| Formula | Space group | Case | experiment | Theory | Remark | Result |
|---|---|---|---|---|---|---|
| SiSn | R3m | - | - | DFT-PBEsol | - | volume 26.8 Å³/atom |
| Zr2SrPbO6 | Amm2, no. 38 | - | - | DFT-r2SCAN | doubtful | mean electron mass 0.90 m_e |
| Zr2HfN3 | P-3m1, no. 164 | - | - | PET-MAD-S 1.6 (machine-learned potential) | - | volume 12.0 Å³/atom |
| In2CuAg5 | Pmm2, no. 25 | +1% [010] uniaxial strain | - | DFT-PBE | - | volume 18.3 Å³/atom |
| AlB2N3 | Cm | +2.4% biaxial strain in the (001) plane | - | MS2 | - | hole mass (harmonic mean over directions) 1.079 m_e |
| TiPbO2Te | I4mm, no. 107 | at 5 GPa | - | DFT-PBE | - | volume 17.3 Å³/atom |
| cubic perovskite TiBaO3 | - | - | volume 13.14 Å³/atom (298 K, diffraction) | PBEsol+U | - | volume 12.8 Å³/atom |
| TiSnBa2O6 | P4/mmm, no. 123 | at 4 GPa | - | DFT-PBEsol | doubtful | mean electron mass 0.64 m_e |
| ScLiO2 | P-6m2, no. 187 | - | - | GW (G₀W₀@PBE) | - | theoretical band gap 5.29 eV |
| AlAuS2 | R3m, no. 160 | - | - | PET-OMat-S (machine-learned potential) | - | bulk modulus 34 GPa |
| MnV3Na4O8 | P-1, no. 2 | - | - | PBE+U | - | volume 11.1 Å³/atom |
| ordered Zr0.8Hf0.2O2 | Immm, no. 71 | - | - | r2SCAN+D3(BJ) | doubtful: it includes the strain energy of another functional's geometry | energy of formation -3.74 eV/atom |
| CsCl-type LiAu | Pm-3m | - | - | DFT-r2SCAN | doubtful: it includes the strain energy of another functional's geometry | energy of formation -0.53 eV/atom |
| NaMnP | P4/nmm | - | - | DFT-PBE | - | volume 16.6 Å³/atom |
| KCsH6GeO6 | R3, no. 146 | - | - | DFT-PBEsol | - | volume 10.8 Å³/atom |
| GeTiO4 | P6_3, no. 173 | - | - | SevenNet-0 (machine-learned potential) | - | volume 21.9 Å³/atom |
| Mo3WSe2Te6 | P3m1, no. 156 | +3% [1-100] uniaxial strain | - | HSE06@PBE | doubtful: the step to a band edge, which was taken from another method's bands, may not hold here | theoretical band gap 0.96 eV |
| Sn3TeSe5 | P3m1 | - | - | PBE+D3(BJ) | - | volume 26.4 Å³/atom |
| CuAu-ordered GaAs0.5Sb0.5 | - | +1% biaxial strain parallel to (001) | - | DFT-PBEsol | - | lattice constant a 4.219 Å; lattice constant c 5.842 Å; density 5.367 g/cm³; mean distance to the nearest neighbour 2.540 Å; shortest distance from Sb to its first shell of neighbours 2.622 Å; longest distance from Sb to its first shell of neighbours 2.622 Å |
| Mo4FeCoB4 | P4/m | +2% biaxial strain in the (110) plane | - | DFT-PBE | - | volume 10.7 Å³/atom |
| WMoTe4 | Pm | -2% biaxial strain in the (001) plane | - | PBE+D3(BJ) | - | lattice constant a 6.177 Å; lattice constant b 3.412 Å; lattice constant c 13.87 Å; density 9.005 g/cm³; mean distance to the nearest neighbour 2.731 Å; shortest distance from Mo to its first shell of neighbours 2.695 Å |
| Ni2Pt3Fe5 | P4/mmm, no. 123 | at 5 GPa | - | DFT-PBE | - | net moment 1.58 μB/atom |
| Sr2NbPbO6 | P4/mmm | - | - | DFT-PBEsol | - | density of states within about 0.2 eV of the Fermi level 0.060 states/eV per atom |
| 4H-Si | P63/mmc | - | - | PET-MAD-S 1.6 (machine-learned potential) | - | lowest optical phonon at the zone centre (negative if imaginary) 93.93 cm⁻¹ |